Task: estimate the DFT (PBEsol) result for trigonal InAl<sub>3</sub>P<sub>4</sub> (P3m1, trigonal).
Answer: theoretical band gap 1.36 eV

Q: What does HSEsol give for Hf6Nb2CrIn3 (Cmmm)?
A: The theoretical band gap is 0.00 eV.

Q: What does hybrid DFT (HSE06) give for orthorhombic titanium(IV) oxide (TiO<sub>2</sub>) (Ibam, orthorhombic)?
A: The theoretical band gap is 5.12 eV.
Measurements on TiO2 (TiO2(B)) find a band gap of 3.0 eV (n-type).

Q: What does mBJ give for monoclinic Sr<sub>2</sub>Hf<sub>2</sub>ZrO<sub>8</sub> (C2/m, monoclinic)?
A: The theoretical band gap is 5.36 eV.

Q: What does DD-r2SCANH give for MgZn3Se3Te (P3m1) (+1% biaxial strain in the (11-20) plane)?
A: The theoretical band gap is 1.85 eV.

Task: estimate the hybrid DFT (HSE06) result for rhombohedral CaCdZn<sub>5</sub>Se<sub>7</sub> (R3m, rhombohedral).
Answer: theoretical band gap 2.13 eV

Task: estimate the DSH result for SrAl2S4 (I422) (-0.8% biaxial strain in the (110) plane).
Answer: theoretical band gap 5.85 eV

Q: What does DFT (LDA) give for orthorhombic BaPdSi<sub>3</sub> (Fmm2, orthorhombic)?
A: The theoretical band gap is 0.00 eV.

Task: estimate the r2SCAN+SOC result for WRh (Pmma) (-1.2% biaxial strain in the (010) plane).
Answer: theoretical band gap 0.00 eV
As measured, unstrained WRh (phase not stated) has a band gap of 0 eV (a metal, no gap).

Q: What does DFT (PBEsol) give for tetragonal distrontium silicate (Sr<sub>2</sub>SiO<sub>4</sub>) (I4/mmm, tetragonal)?
A: The theoretical band gap is 4.15 eV.

Q: What does hybrid DFT (HSE06) give for Zn2Cd4SeTe5 (P3m1)?
A: The theoretical band gap is 1.35 eV.

Q: What does DD-RSH-CAM give for ZrTi2O6 (Cm) (at 10 GPa)?
A: The theoretical band gap is 6.03 eV.

Task: estimate the LC-ωPBE result for monoclinic Li<sub>4</sub>H<sub>2</sub>O<sub>2</sub>BrCl (Pm, monoclinic).
Answer: theoretical band gap 10.48 eV

Q: What does DFT (PBEsol) give for trigonal Cd<sub>3</sub>HgZn<sub>2</sub>Te<sub>6</sub> (P3m1, trigonal) (P = 1 GPa)?
A: The theoretical band gap is 0.30 eV.

Task: estimate the DFT (LDA) result for NiAs-type ScTe (P63/mmc) (+2% biaxial strain in the (11-20) plane).
Answer: theoretical band gap 0.00 eV

Task: estimate the HISS+SOC result for tetragonal Mo<sub>3</sub>Al<sub>2</sub> (P4/mbm, tetragonal).
Answer: theoretical band gap 0.00 eV

Q: What does LAK give for monoclinic ZrMoS<sub>4</sub> (Pm, monoclinic)?
A: The theoretical band gap is 0.00 eV.

Task: estimate the hybrid DFT (HSE06) result for tetragonal TaNi (P4/nmm, tetragonal) ((001) in-plane biaxial strain of +1.5%).
Answer: theoretical band gap 0.00 eV

Q: What does LDA+U give for 2H-YCuO2 (P63/mmc)?
A: The theoretical band gap is 3.03 eV.
Measurements on YCuO2 (phase not stated) find an optical gap of 3.5 eV.

Q: What does DD-r2SCANH+SOC give for trigonal Hf<sub>2</sub>SnS<sub>2</sub>Se<sub>4</sub> (P3m1, trigonal) (ε_[11-20] = +1%, uniaxial)?
A: The theoretical band gap is 1.10 eV.

Task: estimate the hybrid DFT (HSE06) result for LaInGaSn (Pmmm).
Answer: theoretical band gap 0.00 eV

Task: estimate the M06-SX result for monoclinic PtNiS<sub>4</sub> (P2/m, monoclinic).
Answer: theoretical band gap 0.00 eV

Q: What does hybrid DFT (HSE06) give for orthorhombic BT2 (BaTi<sub>2</sub>O<sub>5</sub>) (Pmmn, orthorhombic)?
A: The theoretical band gap is 4.88 eV.
In experiments on BaTi2O5 (C2), the optical gap is 3.4 eV (roughly, at an unstated temperature, from the optical absorption edge, on a single crystal).

Task: estimate the DD-RSH-CAM result for orthorhombic CaLuNO (Pmma, orthorhombic).
Answer: theoretical band gap 3.23 eV

Task: estimate the hybrid DFT (HSE06) result for NbTiMo4 (Cmmm).
Answer: theoretical band gap 0.00 eV

Q: What does hybrid DFT (HSE06) give for orthorhombic Cu<sub>3</sub>Al<sub>5</sub> (Cmm2, orthorhombic)?
A: The theoretical band gap is 0.00 eV.

Task: estimate the HSE03 result for MnP-type NiSi (Pnma).
Answer: theoretical band gap 0.00 eV
Experimentally, NiSi (Pnma) has a band gap of 0 eV (a metal, no gap).

Q: What does r2SCAN+D3(BJ) give for TiSnTaSe6 (P3m1) (-1% biaxial strain in the (10-10) plane)?
A: The theoretical band gap is 0.00 eV.

Q: What does hybrid DFT (HSE06) give for tetragonal LaZr<sub>2</sub>Ir<sub>2</sub> (I4/mmm, tetragonal) (P = 1 GPa)?
A: The theoretical band gap is 0.00 eV.

Q: What does SCAN0 give for magnesium aluminium oxide spinel?
A: The theoretical band gap is 8.40 eV.

Task: estimate the DFT (LDA) result for tetragonal SrAu<sub>4</sub>ZnIn (I-4m2, tetragonal).
Answer: theoretical band gap 0.00 eV

Q: What does DFT (r2SCAN) give for monoclinic Ba<sub>2</sub>Cu<sub>2</sub>HfSeS<sub>4</sub> (C2/m, monoclinic)?
A: The theoretical band gap is 0.29 eV.